Simulation summary

AuSe₃TlZr (space group P2₁/m) | r2SCAN+rVV10 | field gradient Vzz (Au) -7.98 ×10²¹ V/m² | field gradient's asymmetry (Au) 0.41 | quadrupole coupling size (Au) 106 MHz | highest NQR line (Au) 54.2 MHz
Au₂Hf₂In (space group P4₂/mnm) | r2SCAN meta-GGA | field gradient Vzz (Au) 13.8 ×10²¹ V/m² | field gradient's asymmetry (Au) 0.59 | quadrupole coupling size (Au) 182 MHz | highest NQR line (Au) 96.4 MHz
AlCa₂S₅Sc (space group Cmc2₁) | r2SCAN meta-GGA | hole polaron mass 2.7 m_e
Al₃B₂Ru₄ (space group P4/mmm), conduction electrons | HSE06 + spin-orbit coupling | highest power factor over relaxation time (300 K) 0.036 ×10¹⁰ W/(m K² s)
FePdRhV (space group P4mm) | r2SCAN + spin-orbit coupling | orbital moments (spins along c, Fe) 0.061 μB | orbital moments (spins along a, V) 0.001 μB | orbital moments (spins along a, Fe) 0.059 μB
AuCLa₃ (space group P2₁/m) | r2SCAN meta-GGA | field gradient Vzz (Au) -22.7 ×10²¹ V/m² | field gradient's asymmetry (Au) 0.54 | quadrupole coupling size (Au) 301 MHz | highest NQR line (Au) 157 MHz
tetragonal AgInS₂ (101) covered by tetragonal ZnSnAs₂ (101), lattice match 2 | r2SCAN+rVV10 with dielectric-dependent hybrid r2SCAN band edges (remark: this method missed its lab check) | valence offset (film less substrate) 0.71 eV | conduction offset (film less substrate) -0.42 eV
BaH₂O₁₄P₄Si (space group P-1), calculated at 600 K | r2SCAN meta-GGA | median speed (heat carriers along the worst direction) 2.0 km/s | median lifetime (heat carriers along the worst direction) 2.8 ps
bcc elemental lithium | AM05 | isotropic shear modulus 4.35 GPa | isotropic Young's modulus 11.8 GPa | isotropic Poisson's ratio 0.353 | elastic constant C11 14.4 GPa | elastic constant C12 12.8 GPa | elastic constant C13 12.8 GPa; vs experiment: shear modulus = 4 GPa (298 K, Hill average of elastic constants measured by nanoindentation), Young's modulus = 11.5 GPa (bcc), Poisson's ratio = 0.359 (bcc), C11 = 13.5 GPa (bcc, 298 K), C12 = 11.44 GPa (bcc, single crystal, 298 K)
BS₃Sn (space group P2₁/c) | r2SCAN + spin-orbit coupling | undoped Seebeck coefficient (best conducting, 900 K) -896 μV/K | undoped Seebeck coefficient (second, 900 K) -578 μV/K
AgCaGa₂Pt (space group P4/nmm) | r2SCAN meta-GGA | field gradient Vzz (Pt) -4.26 ×10²¹ V/m² | field gradient's asymmetry (Pt) 0.00
CoIr₅ (space group Cmmm) | r2SCAN + spin-orbit coupling | orbital moments (spins along a, Co) 0.063 μB | orbital moments (spins along b, Co) 0.053 μB
FeNiPtV (space group I-4m2) | r2SCAN meta-GGA | field gradient Vzz (Pt) -0.36 ×10²¹ V/m² | field gradient's asymmetry (Pt) 0.00
AsBiIn₂ (space group I-42d) | r2SCAN+rVV10 | field gradient Vzz (Bi) -2.66 ×10²¹ V/m²
AlGeP (space group P3m1) | r2SCAN with HSE06 band edges | p type limit above valence band -0.71 eV
pyrite-type CuS₂ (100)/cubic PbS (100) stack | r2SCAN+rVV10 with HSE06 band edges (remark: this method failed a lab check: a barrier's change between two metals on one substrate) | electron barrier 0.51 eV
Fe₂NRuZn (space group P4/mmm) | r2SCAN + spin-orbit coupling | orbital moments (spins along c, Fe) 0.045 μB | orbital moments (spins along a, Fe) 0.050 μB
tetragonal AlInAs₂ (001) [zincblende (100)] covered by tetragonal MgSiAs₂ (001), lattice match 2 | r2SCAN+rVV10 with dielectric-dependent hybrid r2SCAN band edges (remark: not checked against measurements) | conduction offset (film less substrate) 0.17 eV
F₂O₆S₂Zn (space group P-3), calculated at 300 K | r2SCAN+rVV10 | median free path (heat carriers) 8.9 nm
Mn4Ir2GaSi (space group P-4m2) | r2SCAN meta-GGA | field gradient Vzz (Si) -0.42 ×10²¹ V/m²
1T'-MoTe₂ (001)/TaN (11-20) [P-62m] interface | r2SCAN+rVV10 (remark: this method missed its lab check) | shortest distance across 3.29 Å | contact potential -0.33 eV
Co₂Pt₇ (space group Fmmm) | r2SCAN + spin-orbit coupling | orbital moments (spins along b, Co) 0.029 μB | orbital moments (spins along c, Co) 0.054 μB
Ca₅MnP₄ (space group Cm) | r2SCAN meta-GGA | Neel temperature 27 K
FeRh5Ir6 (space group Immm) | r2SCAN meta-GGA | field gradient's asymmetry (Fe) 0.70